Simulation summary

Experimentally, Ni2V2O7 (P21/c) has a volume of 11.33 Å³/atom (diffraction). When Ni2V2O7 [C2/c] is calculated with GGA-PBEsol (remark: not the ground state), the atomic volume is 12.8 A^3/atom.
We ran PET-MAD-S 1.6 (machine-learned potential) on B7Bi3As2Sb2 [R3m] and found that its elastic modulus C44 is 72.18 GPa, its Poisson's ratio ν_H in the Hill approximation is 0.179, its longitudinal wave speed c_L in a polycrystal is 5.275 km s⁻¹, its transverse wave speed c_T in a polycrystalline solid is 3.298 km s⁻¹ and its Debye temperature (elastic) is 413.8 K.
We ran r2SCAN+D3(BJ) on COSe [R3m] (+4.5% biaxial strain in the (10-10) plane) (remark: without LO-TO splitting) and found that its highest-frequency Γ mode without LO–TO splitting is 2014 cm^-1.
When BiK3As6Se12 [P-3] (+2% axial strain along [1-100] at fixed cross-section) is calculated with r²SCAN, the mean nearest-neighbour distance is 2.563 Å, the minimum first-shell coordination distance d_min of K is 3.301 Å and the distance from potassium to the furthest atom in its first coordination sphere is 4.168 Å.
We ran SCAN+rVV10 on C7H9NO2S [P1] (at 3 GPa) and found that its effective mass of electrons is 1.71 m0.
When FeCo2PtN (iron cobalt platinum nitride) [P4/mmm] (under biaxial strain of +1% in the (001) plane) is calculated with GGA-PBEsol, the atomic volume is 10.8 A^3/atom.
When PdGeS4 [P2/m] is calculated with HSE06+D3(BJ) (remark: doubtful: it includes the strain energy of another functional's geometry), the heat of formation is -0.37 eV per atom.
When Hf2Pt3SSe9 [Cm] is calculated with rMS-RPBEl (remark: doubtful: it includes the strain energy of another functional's geometry), the heat of formation is -0.68 eV per atom.
We ran r²SCAN on CaO6I2 [C2/c] and found that its avg. NN distance at the I site (3 neighbors) is 1.826 Å.
We ran OFR2 on Yb2Sc2O (ytterbium scandium oxide) [P4/mmm] (at 8 GPa) and found that its atomic volume is 18.7 A^3/atom.
Experiment gives Ni3In (P63/mmc) at ambient pressure a band gap of 0 eV (a metal, no gap). We ran HSE on Ni3In [P63/mmc] (at 16 GPa) and found that its calculated electronic band gap is 0.00 eV.
When Cd7ZnSeTe7 [Pmm2] is calculated with r²SCAN, the atomic volume is 33.6 A^3/atom.
We ran r²SCAN on GaAl4N2As3 [I-4m2] (at 6 GPa) and found that its unit-cell parameter a is 3.622 Å, its cell length c is 24.37 Å, its crystallographic density D_x is 4.470 g/cc, its mean nearest-neighbour distance is 2.126 Å, its minimum first-shell coordination distance d_min of As is 2.332 Å and its distance from arsenic to the furthest atom in its first coordination sphere is 2.351 Å.
We ran r2SCAN+D3(BJ) on Sn2S3Se [P-1] (-1.2% biaxial strain in the (001) plane) and found that its atomic volume is 23.7 A^3/atom.
When BaSr4Sc intermetallic [Amm2] is calculated with BEEF-vdW, the electronic DOS in a window of about ±0.2 eV centered on the Fermi energy is 2.165 states/eV per atom.
When Ba3SnHf2O9 [P4/mmm] (at 1.5 GPa) is calculated with HSE06@PBE, the calculated electronic band gap is 4.39 eV.
When WV4 intermetallic [I4/m] (under biaxial strain of -1% in the (001) plane) is calculated with r²SCAN, the unit-cell parameter a is 6.684 Å, the cell length c is 3.062 Å, the crystallographic density D_x is 9.409 g/cc, the mean nearest-neighbour distance is 2.593 Å, the minimum first-shell coordination distance d_min of V is 2.586 Å and the distance from vanadium to the furthest atom in its first coordination sphere is 3.062 Å.
When InTlF6 (indium thallium fluoride) [P-3] is calculated with r²SCAN (remark: doubtful: it relaxed to a cell whose proportions differ from the given one's by over 8%), the reciprocal of the direction-averaged inverse hole effective mass is 3.092 m0 and the ΔE relative to the R-3 configuration is -2.075 meV atom⁻¹.
When Gd2AgZn intermetallic [P4/mmm] (under biaxial strain of -2% in the (001) plane) is calculated with PBEsol+U, the electronic DOS in a window of about ±0.2 eV centered on the Fermi energy is 0.748 states/eV per atom, the ⟨v_F⟩ is 3.430 10⁵ m/s, the spin polarization ratio near the Fermi energy is 29.53 % and the maximum local spin moment is 7.033 μ_B.
As measured, MoO3 (Pnma) has a band gap of 2.8 eV (powder, diffuse reflectance). When MoO3-II [P2_1/m] is calculated with r²SCAN, the calculated electronic band gap is 2.26 eV.
We ran GGA-PBEsol on Mo3IrN (molybdenum iridium nitride) [Pm-3m] and found that its crystallographic density D_x is 12.40 g/cc, its mean nearest-neighbour distance is 2.190 Å, its unit-cell parameter a is 4.044 Å and its avg. NN distance at the Mo site (2 neighbors) is 2.022 Å.
We ran r2SCAN+D3(BJ) on SnVSe2Te2 [P2/m] (remark: not the ground state; doubtful: it relaxed to a cell whose proportions differ from the given one's by over 8%) and found that its net magnetization is 0.29 μB/atom.
When RaCrF6 [R-3m] is calculated with GGA-PBEsol, the heat of formation is -3.07 eV per atom.
We ran r2SCAN+SOC on VPt4Si5 [P3m1] (+0.8% biaxial strain in the (0001) plane) and found that its atomic volume is 16.2 A^3/atom.